Calculated properties

According to r2SCAN, titanium (space group P6/mmm, #191) (+3% biaxial strain in the (10-10) plane) (remark: without LO-TO splitting) has a top zone-centre optical mode of 220 cm⁻¹.

At the PET-OMat-S (machine-learned potential) level, Al2Ge2Ni7 (space group P-6m2, #187) (remark: without LO-TO splitting) shows a top zone-centre optical mode of 390 cm⁻¹.

At the rev-vdW-DF2 level, Br4CdPb (space group P2/m, #10) (remark: without LO-TO splitting) shows a top zone-centre optical mode of 146 cm⁻¹.

At the MACE-MPA-0 (machine-learned potential) level, Cu6LuY (space group R-3m, #166) (remark: without LO-TO splitting) shows a top zone-centre optical mode of 208 cm⁻¹.

At the MACE-MPA-0 (machine-learned potential) level, AlO6Sc3 (space group R3, #146) (remark: without LO-TO splitting) shows a top zone-centre optical mode of 642 cm⁻¹.

At the PET-OMat-S (machine-learned potential) level, Ga5N4As (space group R3m) (remark: without LO-TO splitting) shows a top zone-centre optical mode of 645 cm⁻¹.

According to bond-order (force field), sphalerite zinc telluride (+0.8% biaxial strain in the (001) plane) (remark: without LO-TO splitting) has a top zone-centre optical mode of 240 cm⁻¹. Experimentally, unstrained ZnTe (zinc blende, F-43m) has a highest zone-centre phonon of 177 cm⁻¹ (single crystal, 300 K, off-resonance Raman).

At the PET-OMat-S (machine-learned potential) level, Cu2GaScSe4 (space group I-4, #82) (remark: without LO-TO splitting) shows a top zone-centre optical mode of 271 cm⁻¹.

According to MACE-MPA-0 (machine-learned potential), Co3Pd (space group C2/m, #12) (remark: without LO-TO splitting) has a top zone-centre optical mode of 232 cm⁻¹.

According to PET-OMat-S (machine-learned potential), AlGaInP3 (space group Imm2, #44) (remark: without LO-TO splitting) has a top zone-centre optical mode of 419 cm⁻¹.

At the CHGNet 0.3.0 (machine-learned potential) level, cubic strontium titanate (+0.75% shear strain between [110] and [001]) (remark: without LO-TO splitting) shows a top zone-centre optical mode of 481 cm⁻¹. Experimentally, unstrained SrTiO3 (cubic perovskite, Pm-3m) has a highest zone-centre phonon of 546 cm⁻¹ (earlier experimental reports).

At the MACE-MPA-0 (machine-learned potential) level, SnTa3Te6 (space group P6_3/mcm, #193) (remark: without LO-TO splitting) shows a top zone-centre optical mode of 195 cm⁻¹.